First-principles data

compound  symmetry  system  functional  remark  highest zone-center phonon [cm-1]  experimental value
germanium(II) selenide (GeSe)  -  2D sheet  DFT-PBEsol  without LO-TO splitting  239  -
CsCl-type ruthenium monoaluminide  -  +2.4% biaxial strain in the (001) plane, other dimensions held  DFT-PBE  without LO-TO splitting  283  -
ordered In0.5Ga0.5S0.25Se0.75  P3m1  -3% uniaxial strain along [11-20], other dimensions held  SevenNet-0+D3(BJ) (machine-learned potential)  without LO-TO splitting  276  -
Cd2SeTe  R3m  -  bond-order (force field)  without LO-TO splitting  215  -
ordered In0.5Ga0.5Te  P-6m2  -  PBE+D3(BJ)  without LO-TO splitting  273  -
disilicon dinitride oxide (Si2N2O)  Cmc21  -2% uniaxial strain along [100]  DFT-PBE  without LO-TO splitting  1069  -
α-PbO2-type tin(IV) oxide  -  -  DFT-PBE  without LO-TO splitting  687  SnO2 (rutile, P42/mnm): highest zone-centre phonon 777 cm⁻¹ (single crystal, B2g mode)
ordered In0.5Al0.5P0.5Sb0.5  R3m  +1% biaxial strain in the (0001) plane  DFT-r2SCAN  without LO-TO splitting  413  -
wurtzite magnesium telluride  -  +2.4% uniaxial strain along [0001]  PBE+D3  without LO-TO splitting  264  -
2H-carborundum  -  +2% biaxial strain in the (0001) plane  DFT-PBEsol  without LO-TO splitting  810  unstrained SiC (3C (zinc blende), F-43m): highest zone-centre phonon 797.5 cm⁻¹ (292 K, FTIR reflectance)
B2NP  P3m1  -  DFT-r2SCAN  without LO-TO splitting  970  -
ordered In0.5Ga0.5Se0.5Te0.5  R3m  -  PBE+D3(BJ)  without LO-TO splitting  245  -